{"compound": "MnPtTe2", "space_group": "P-3m1", "method": "PBE", "volume [Å³ per atom]": 22.1}
{"compound": "chromium(III) telluride", "space_group": "R-3", "experimental value": "Cr2Te3 (trigonal, Cr-deficient NiAs-type, P-31c): ordered moment 2.6 μB (for Cr, neutron diffraction)", "method": "WC", "density of states within about 0.2 eV of the Fermi level [states/eV per atom]": 0.301, "spin polarisation near the Fermi level [%]": 82.17, "largest spin moment on one atom [μB]": 3.213}
{"compound": "CrN3NbTi", "space_group": "P-3m1", "system": "+3.6% uniaxial strain along [0001], other dimensions held", "method": "rSCAN", "calculated band gap [eV]": 0.00}
{"compound": "HfO6Pb2Ti", "space_group": "P4/mmm", "method": "LDA", "formation energy [eV per atom]": -2.77}
{"compound": "β-gallium nitride", "system": "-1.2% biaxial strain in the (110) plane", "experimental value": "unstrained GaN (P63mc): volume 11.52 Å³/atom (diffraction)", "method": "GFN1-xTB (tight binding)", "volume [Å³ per atom]": 12.7}
{"compound": "InTaO4", "space_group": "Cmmm", "system": "on the lattice of InVO4", "method": "mBJ", "electron effective mass [electron masses]": 1.01}
{"compound": "c-silicon", "experimental value": "band gap 1.11 eV (300 K)", "method": "PBE", "calculated band gap [eV]": 0.61}
{"compound": "PtSi4Ti3", "space_group": "Pm", "method": "PET-OMAD-S (machine-learned potential)", "volume [Å³ per atom]": 14.4}
{"compound": "GaIn10Sn", "space_group": "C2", "system": "+1.2% biaxial strain in the (001) plane", "method": "PBE", "remark": "doubtful", "energy relative to the unstrained cell [meV/atom]": 0.958}
{"compound": "BaI2PY", "space_group": "P-6m2", "system": "at 6 GPa", "method": "HSE06", "calculated smallest direct gap [eV]": 1.311}
{"compound": "molybdenum disulfide", "system": "ultrathin sheet, +0.5% uniaxial strain along a shortest lattice vector", "method": "PBEsol", "calculated band gap [eV]": 1.62}
{"compound": "Ag2Si2Sr", "space_group": "I4/mmm", "system": "+2% biaxial strain in the (001) plane", "method": "revPBE", "density of states within about 0.2 eV of the Fermi level [states/eV per atom]": 0.331, "mean in-plane stress, positive in tension [GPa]": 1.917}
{"compound": "PZT 50/50", "space_group": "P4/mmm", "system": "at 9 GPa", "method": "r2SCAN", "lattice constant a [Å]": 4.010, "lattice constant c [Å]": 7.942, "density [g/cm³]": 8.445, "mean distance to the nearest neighbour [Å]": 2.119, "shortest distance from Pb to its first shell of neighbours [Å]": 2.752, "longest distance from Pb to its first shell of neighbours [Å]": 2.893}
{"compound": "F6HgPb", "space_group": "P4/mmm", "method": "LDA+U", "density of states within about 0.2 eV of the Fermi level [states/eV per atom]": 0.132}
{"compound": "AlCuTi2", "space_group": "Pmmm", "method": "PW91", "density of states within about 0.2 eV of the Fermi level [states/eV per atom]": 1.012}
{"compound": "Mg3ZnO4", "space_group": "Pmm2", "system": "-0.75% biaxial strain in the (010) plane", "method": "rigid-ion Morse (force field)", "volume [Å³ per atom]": 11.1}
{"compound": "MoSe3TeW", "space_group": "P1", "system": "+2% uniaxial strain along [001]", "method": "optB88-vdW", "electron effective mass [electron masses]": 0.72}
{"compound": "BiLi2NbSe6", "space_group": "P4/m", "method": "PET-OMat-S (machine-learned potential)", "volume [Å³ per atom]": 26.5}
{"compound": "Sc2CoGa8", "space_group": "P4/mmm", "method": "PBE", "magnetic moment [μB per atom]": 0.00}
{"compound": "cesium iodide", "space_group": "Fm-3m", "system": "+3% biaxial strain in the (001) plane", "experimental value": "unstrained CsI (Pm-3m): band gap 6.2 eV", "method": "GW (G0W0 from PBE)", "calculated smallest direct gap [eV]": 5.838}
{"compound": "rutile titanium dioxide", "space_group": "P4_2/mnm", "system": "+3% uniaxial strain along [110]", "experimental value": "unstrained TiO2 (rutile, P42/mnm): a = 4.58, c = 2.95 Å, density 4.24 g/cm³", "method": "PBEsol", "lattice constant a [Å]": 4.671, "lattice constant c [Å]": 2.914, "density [g/cm³]": 4.173, "mean distance to the nearest neighbour [Å]": 1.943, "shortest distance from Ti to its first shell of neighbours [Å]": 1.932, "longest distance from Ti to its first shell of neighbours [Å]": 2.044}
{"compound": "Rh2Si2Th", "space_group": "I4/mmm", "system": "+1.2% biaxial strain in the (100) plane", "method": "PET-OMat-S (machine-learned potential)", "volume [Å³ per atom]": 17.5}
{"compound": "LuLaRu6Si4", "space_group": "P6/mmm", "system": "-1% biaxial strain in the (0001) plane", "method": "PBEsol", "remark": "doubtful", "energy relative to the unstrained cell [meV/atom]": 3.358}
{"compound": "GeHgN2", "space_group": "P-6m2", "system": "on the lattice of HgSiN2", "method": "PBE+D3(BJ)", "remark": "doubtful", "density of states at the Fermi level [states/eV per atom]": 0.432}
{"compound": "cubic lithium bismuthide", "experimental value": "band gap 0.7 eV (thermal gap)", "method": "GW (G0W0 from PBE)", "calculated band gap [eV]": 0.93}
{"compound": "gallium", "space_group": "Cmce", "system": "-0.5% biaxial strain in the (100) plane", "method": "SevenNet-0 (machine-learned potential)", "remark": "doubtful: it relaxed to a cell whose proportions differ from the given one's by over 8%", "energy relative to the unstrained cell [meV/atom]": 0.080, "mean in-plane stress, positive in tension [GPa]": -0.139}
{"compound": "Ca2GeHg3", "space_group": "R-3m", "method": "SCAN", "remark": "doubtful: it includes the strain energy of another functional's geometry", "formation energy [eV per atom]": -0.38}
{"compound": "MgO2Zn", "space_group": "R3m", "experimental value": "Mg0.5Zn0.5O (alloy): band gap 4.5 eV (film, metastable solid solution)", "method": "PBE+U", "calculated band gap [eV]": 1.78}
{"compound": "β-silicon nitride", "space_group": "P6_3/m", "system": "started as P63/m", "experimental value": "bulk modulus 259 GPa (single crystal, from elastic constants measured by Brillouin scattering)", "method": "vdW-DF", "bulk modulus [GPa]": 221}
{"compound": "SSe2V2", "space_group": "P-3m1", "system": "at 3 GPa", "method": "PBE+D3(BJ)", "magnetic moment [μB per atom]": 0.00}
{"compound": "RhCoAl2", "space_group": "P4/mmm", "method": "PBE", "magnetic moment [μB per atom]": 0.06}
{"compound": "zirconium dibromide", "system": "ultrathin sheet", "method": "PBEsol", "ionization energy [eV]": 4.30}